Simulation summary

Q: What does DD-r2SCANH with spin-orbit coupling give for cubic lithium cadmium chloride (Li2CdCl4) in Fd-3m?
A: The computed band gap is 6.8 eV.

Task: estimate the HSE result for monoclinic HfNaKGeO5 in P2_1.
Answer: computed band gap 5.2 eV

Q: What does HSE give for monoclinic MgBe3C4O12 in C2?
A: The computed band gap is 8.1 eV.

Task: estimate the DD-r2SCANH with spin-orbit coupling result for Sb3AsI12Br8Cl24 in P1.
Answer: computed band gap 2.4 eV

Task: estimate the r2SCAN+rVV10 result for NaBa7Bi3Te3 in R3.
Answer: computed band gap 1.3 eV

Task: estimate the r²SCAN result for Cu5Si in P21.
Answer: computed band gap 0.0 eV

Q: What does HSE06+D3 give for tetragonal ScCuBa2O3Te in P4/nmm?
A: The computed band gap is 2.1 eV.

Q: What does HSE give for triclinic TaSbO4F2 in P-1?
A: The computed band gap is 5.2 eV.

Q: What does HSE give for triclinic W3CuBi3TeO16 in P1?
A: The computed band gap is 1.2 eV.

Task: estimate the HSE06+D3 result for h-boron nitride in P6_3/mmc.
Answer: computed band gap 5.5 eV
When it is measured, the band gap is 6.1 eV (h-BN).

Q: What does HSE give for tetragonal InPS4 in I-4?
A: The computed band gap is 3.5 eV.
Experimentally, it has a band gap of 3.44 eV.

Q: What does HSE give for monoclinic SbAsO4 in P2_1/m?
A: The computed band gap is 4.7 eV.

Q: What does r²SCAN give for monoclinic erbium ruthenium hydride (ErRuH5) in C2/m (remark: 4f levels left out)?
A: The computed band gap is 1.0 eV.

Q: What does DD-r2SCANH with spin-orbit coupling give for monoclinic potassium zinc hydride (KZnH3) in C2/c?
A: The computed band gap is 7.1 eV.

Task: estimate the DD-r2SCANH with spin-orbit coupling result for orthorhombic CdSiN2 in Pna2_1.
Answer: computed band gap 3.3 eV

Q: What does r2SCAN+rVV10 give for rhombohedral Mg2P2Se6 in R-3?
A: The computed band gap is 2.4 eV.